Computed values

L12 LaPd3 (Pm-3m); PBE0; volume 18.6 Å³ per atom [lab value: volume = 18.98 Å³/atom (diffraction)]
Na2CdGe2S6 (Cc); PBE+D3; volume 23.6 Å³ per atom [lab value: volume = 23.93 Å³/atom (293 K, diffraction)]